rVV10 predicts that Ge2Si [I4/mmm] has a mean Fermi velocity of 10.99 10⁵ m/s.
LDA gives FeCoB2 (iron cobalt boride) [Pmc21, No. 26] (remark: doubtful: it includes the strain energy of another functional's geometry) an energy of formation of -0.5 eV/atom.
PBEsol gives VFeNiSi (vanadium iron nickel silicide) [I-4m2, No. 119] (external pressure of 16 GPa) a calculated band gap of 0.0 eV.
PBE0@PBE gives WSSe [R3m] a calculated band gap of 1.9 eV. In the lab, WSSe (R3m) shows an optical gap of 1.77 eV (film, 1 layer, 295 K, micro-photoluminescence peak).
PBE0@PBE predicts that ordered In0.75Ga0.25P [P-43m, No. 215] (-3% uniaxial deformation along [111]) has a calculated smallest direct gap of 2.211 eV. When In0.75Ga0.25P (P63mc) is measured, the band gap is 1.6 eV (nanostructure, 10 K, photoluminescence assigned to band-to-band emission).
PBEsol predicts that orthorhombic NiGe [Pnma] (+0.8% uniaxial strain along [100]) has a volume of 13 Å³/atom. As measured, unstrained NiGe (Pnma) has a volume of 13.40 Å³/atom (diffraction).
r²SCAN predicts that NaY2FeO6 (sodium yttrium iron oxide) [R-3, No. 148] (-1.5% uniaxial deformation along [0001]) has a mean electron mass of 1.87 m_e.
PBE0@PBE predicts that CaAg2GeO4 [I-42m, No. 121] (+0.8% uniaxial deformation along [100]) has a calculated smallest direct gap of 2.689 eV.
r²SCAN gives Cu8CrO6 [P63cm] a net moment of 0.1 μB/atom.
PBEsol gives MgAl2ZrO6 [P4/mmm] an energy of formation of -2.8 eV/atom.
r²SCAN gives AlB2-type HfB2 [P6/mmm] (+2.4% biaxial strain in the (0001) plane) (remark: without LO-TO splitting) a top optical phonon of 725 cm-1.
LDA predicts that the V-Al compound VAl5 [R-3c, No. 167] has a density of states within about 0.4 eV of the Fermi level of 0.389 states/eV per atom.